Computed values

We ran RPBE+D3 on MgZnNBr (R3m) (under 1 GPa) and found that its mean atomic volume is 15 Å³ per atom. When α-alumina (R-3c) is calculated with PBEsol, the a-axis length is 4.775 Å, the lattice parameter c is 13.01 Å, the mass density is 3.954 g/cc, the mean NN distance is 1.862 Å, the minimum first-shell distance around O is 1.862 Å and the longest O–neighbour distance in the first coordination sphere is 1.974 Å. Experimentally, it has a = 4.759 Å (α (corundum)) and a density of 3.97 g/cm³ (α (corundum), 298 K). We ran PBE on Zr3N2O3 (Cmc21) and found that its theoretical minimum direct band gap is 2.849 eV. When dinickel germanide (P63/mmc) ((0001) plane strained biaxially by -1%) is calculated with WC, the DOS near E_F (about ±0.2 eV) is 0.605 states/eV per atom, the energy difference ΔE with respect to the unstrained lattice is 3.564 meV/atom and the average in-plane stress (σ_xx + σ_yy)/2 (tensile > 0) is -5.266 GPa. When CuNi2O3 (C2/m) is calculated with PBE+U (remark: doubtful), the net magnetization is 0.0 μB per atom. When TaRePb2Si2 (C2/m) is calculated with r2SCAN, the DOS near E_F (about ±0.2 eV) is 0.298 states/eV per atom. We ran Stillinger-Weber (force field) on a two-dimensional crystal of MoSTe (in-plane strain: -1%, biaxial) and found that its lowest zone-center optical phonon frequency (negative if imaginary) is 157.6 cm^-1. When Ga3PAs2 (P3m1) (+1.5% biaxial strain in the (0001) plane) is calculated with GFN1-xTB (tight binding), the lowest zone-center optical phonon frequency (negative if imaginary) is 47.09 cm^-1. When MgLuIn3Ga3 (P-4m2) is calculated with PBE, the DOS near E_F (about ±0.2 eV) is 0.435 states/eV per atom. When alpha-magnesium orthosilicate (under uniaxial strain of -4.5% in the [100] direction, other dimensions fixed) is calculated with rigid-ion Morse (force field), the energy difference ΔE with respect to the unstrained lattice is 13.06 meV/atom and the uniaxial stress (tension positive) is -9.272 GPa. We ran HSE06 on gadolinium oxide (P6/mmm) and found that its theoretical energy gap is 3.0 eV. Experimentally, Gd2O3 (Ia-3) has a band gap of 5.2 eV. We ran PBE on NiCuAl2 (P4/mmm) ((001) plane strained biaxially by -1%) and found that its a-axis length is 2.898 Å, its lattice parameter c is 6.001 Å, its mass density is 5.805 g/cc, its mean NN distance is 2.519 Å, its minimum first-shell distance around Ni is 2.499 Å and its longest Ni–neighbour distance in the first coordination sphere is 2.499 Å. When B3 hafnium nitride is calculated with PW91, the DOS near E_F (about ±0.2 eV) is 0.329 states/eV per atom and the mean carrier speed at the Fermi energy is 7.295 10⁵ m/s. We ran LDA on TiVCo2 (Pmm2) ((001) plane strained biaxially by +2.4%) and found that its DOS near E_F (about ±0.2 eV) is 1.461 states/eV per atom and its mean carrier speed at the Fermi energy is 2.266 10⁵ m/s. We ran SevenNet-0 (machine-learned potential) on lanthanum niobate (Cmmm) and found that its mean atomic volume is 15 Å³ per atom. Experiment gives LaNbO4 (C2/c) a volume of 13.85 Å³/atom (diffraction). We ran PBEsol on a sheet of SnO (+4% biaxial strain in its plane) and found that its energy difference ΔE with respect to the unstrained lattice is 23.63 meV/atom and its average in-plane stress σ_2D (+ tensile, − compressive) is 2.539 N/m. When Sc2CuO3S (P-6m2) is calculated with PET-OMat-S (machine-learned potential), the lowest zone-center optical phonon frequency (negative if imaginary) is -32.66 cm^-1. When SnGe3 (P3m1) (+1.6% biaxial strain in the (0001) plane) is calculated with LDA, the DOS near E_F (about ±0.2 eV) is 0.063 states/eV per atom, the energy difference ΔE with respect to the unstrained lattice is 5.693 meV/atom and the average in-plane stress (σ_xx + σ_yy)/2 (tensile > 0) is 2.286 GPa. When HfNb3O8 (Pmmm) (under biaxial strain of +1.6% in the (001) plane, other dimensions fixed) is calculated with MACE-MPA-0 (machine-learned potential), the energy difference ΔE with respect to the unstrained lattice is 9.685 meV/atom and the average in-plane stress (σ_xx + σ_yy)/2 (tensile > 0) is 7.478 GPa. When ordered PbSe0.5S0.5 (P4/mmm) (uniaxial [001] strain of +2.4%) is calculated with CHGNet 0.3.0 (machine-learned potential), the mean atomic volume is 29 Å³ per atom. We ran PBEsol on zirconia (P42/nmc) (uniaxial [100] strain of +1%) and found that its lowest zone-center optical phonon frequency (negative if imaginary) is 90.80 cm^-1, its direction-averaged optical dielectric constant is 5.597 and its directionally averaged long-wavelength refractive index is 2.366. In experiments on ZrO2 (tetragonal, P42/nmc), the refractive index is 2.05 (film, visible region, approximate). In experiments on unstrained ZrO2 (tetragonal, P42/nmc), the electronic permittivity is 4.9 (average over directions). We ran LDA (VWN) on Cu2CoAl (P3m1) (remark: doubtful) and found that its net magnetization is 0.2 μB per atom. We ran PBEsol on ordered Na0.5Rb0.5Au (Fm-3m) (remark: without LO-TO splitting) and found that its highest-frequency Γ mode without LO–TO splitting is 148 cm^-1. We ran SevenNet-0 (machine-learned potential) on Ru2CoCuAl2 (P4/mmm) and found that its lowest zone-center optical phonon frequency (negative if imaginary) is 104.8 cm^-1.